DFT results

## TaTcIrGa (space group P42/mmc)
PET-OMAD-S (machine-learned potential) results
bulk elastic modulus: 248 GPa

## tetragonal Ga1 Ge1 Mn6 (space group P4/mmm, #123), -2% biaxial strain parallel to (100)
r²SCAN results
total magnetic moment per atom: 0.41 Bohr magnetons per atom

## cubic O4 Pb1 Sr3 (space group Pm-3m, #221)
HSE06 results
calculated energy band gap: 2.18 eV

## CaC4O4 (space group I41/amd), +1.6% uniaxial strain along [100]
RS-DDH results
calculated lowest direct band-gap energy E_dir: 7.130 eV

## rhombohedral F6 Ni1 Sr1 (space group R-3, #148)
HSE06 results
calculated energy band gap: 4.39 eV

## NbRu2Co (space group Pmm2)
optB88-vdW results
density of states within about 0.2 eV of the Fermi energy: 1.129 states/eV per atom

## HfTaGe (space group P4/nmm)
vdW-DF2 results
remark: doubtful: it includes the strain energy of another functional's geometry
heat of formation: -0.27 eV per atom

## K2AgMnBr6 (space group C2/m), spins ferromagnetic
MGGAC results
maximum local spin moment: 4.210 μ_B

## Pt2ZnGe2 (space group P-3m1), at 2 GPa
PET-MAD-S 1.6 (machine-learned potential) results
remark: doubtful: it relaxed to a cell whose proportions differ from the given one's by over 8%
volume: 16.7 Å^3/atom

## orthorhombic Bi1 Lu5 Te4 (space group Immm, #71), fixed Lu5BiSe4 cell
HSE06 results
remark: doubtful
density of states within about 0.2 eV of the Fermi energy: 0.343 states/eV per atom

## Sn2TiTe6 (space group C2/m)
rev-vdW-DF2 results
calculated energy band gap: 0.00 eV

## trigonal Br1 H1 I1 Lu1 (space group P-3m1, #164)
HSE06+D3(BJ) results
calculated energy band gap: 4.02 eV

## tetragonal Al1 Cd1 Pd2 Sr1 (space group I-4m2, #119), fixed SrPd2GaAl cell
PBEsol results
bulk elastic modulus: 105 GPa

## rhombohedral K1 Lu1 Te2 (space group R-3m, #166)
PBEsol results
hole effective mass (harmonic mean over directions): 0.283 m_0

## rhombohedral Ir1 Se2 (space group R-3m, #166)
LDA results
Fermi-surface average of v_F: 3.329 10⁵ m/s

## monoclinic C4H12Ag2N4O8Pt (space group P2_1/c, #14), external pressure of 0.5 GPa
r2SCAN+D3(BJ) results
volume: 9.7 Å^3/atom
measured: C4H12Ag2N4O8Pt (P21/c) at ambient pressure: volume 10.39 Å³/atom (120 K, diffraction)

## orthorhombic As1 P1 Rb2 Si1 (space group Ima2, #46)
PBEsol+D3 results
calculated lowest direct band-gap energy E_dir: 1.489 eV

## orthorhombic Co4 Ir2 Mo1 Ti1 (space group Cmmm, #65)
r²SCAN results
remark: doubtful: it includes the strain energy of another functional's geometry
heat of formation: -0.19 eV per atom

## orthorhombic ordered AlP0.4As0.2Sb0.4 (space group Imm2, #44), external pressure of 1.5 GPa
TASK results
calculated lowest direct band-gap energy E_dir: 1.817 eV

## tetragonal O5 Ti4 (space group I4/m, #87), +1% axial strain in the [001] direction
PBEsol results
volume: 9.9 Å^3/atom

## SrZrTi2O7 (space group C2)
rigid-ion Morse (force field) results
lowest ω_opt(Γ) (< 0 if imaginary): 25.10 cm-1

## orthorhombic Cr1 Ta11 (space group Cmmm, #65), +0.8% biaxial strain parallel to (001)
r²SCAN results
longest Cr–X distance (X = first-shell neighbor): 2.805 Å
ε_zz (z normal to the (001) plane): -0.960 %

## monoclinic In3 Sb1 Te6 (space group P2_1/m, #11)
PBEsol results
hole effective mass (harmonic mean over directions): 0.549 m_0

## orthorhombic Al1 Co6 Sn5 (space group Cmmm, #65), +3.6% biaxial strain parallel to (010)
PBEsol results
volume: 14.7 Å^3/atom

## orthorhombic ordered ScTe0.75Se0.25 (space group Cmmm, #65), -2.4% axial strain in the [100] direction
PBEsol results
density of states within about 0.2 eV of the Fermi energy: 0.587 states/eV per atom
ΔE vs. the undeformed cell: 2.736 meV/atom
stress along the uniaxial loading direction (positive for tension): -1.607 GPa

## tetragonal Ir2 Mo1 Ti1 Y1 (space group I-4m2, #119)
HSE03 results
remark: without LO-TO splitting
highest phonon wavenumber at q = 0 (without LO–TO splitting): 296 cm-1

## orthorhombic B2 Mn4 Ta1 Ti1 (space group Amm2, #38), +1.6% axial strain in the [100] direction
PBEsol+DMFT results
largest paramagnetic-state d-shell local moment at long times: 0.432 μ_B
largest instantaneous d-shell magnetic moment: 1.969 μ_B
mass enhancement m*/m: 1.451

## orthorhombic Co5 Pd3 (space group Pmm2, #25)
PBEsol+DMFT results
largest paramagnetic-state d-shell local moment at long times: 1.556 μ_B
largest instantaneous d-shell magnetic moment: 1.858 μ_B
mass enhancement m*/m: 3.522

## Mg2Cu4SiGeS6Se2 (space group Cm), at 5 GPa
SevenNet-0 (machine-learned potential) results
volume: 18.9 Å^3/atom

## orthorhombic Be1 Ge2 Hg1 P4 (space group Ama2, #40)
HSE06 results
energy per atom referenced to the I-4 atomic arrangement: 27.21 meV/atom

## hexagonal C1 Mn1 N2 (space group P6_3/mmc, #194)
HSE06 results
remark: not the ground state
bulk elastic modulus: 102 GPa

## monoclinic Ag5 S4 Sb1 (space group C2/m, #12)
vdW-DF-C09 results
calculated energy band gap: 0.00 eV
measured: Ag5 S4 Sb1 (stephanite, Cmc21): band gap 1.6 eV